Calculated properties

ZnSb2O6 [P42/mnm]
functional: r2SCAN, corrected for spin-orbit coupling
theoretical band gap: 1.7 eV
lab value: band gap 3.31 eV (single crystal, 295 K, UV-vis absorption edge)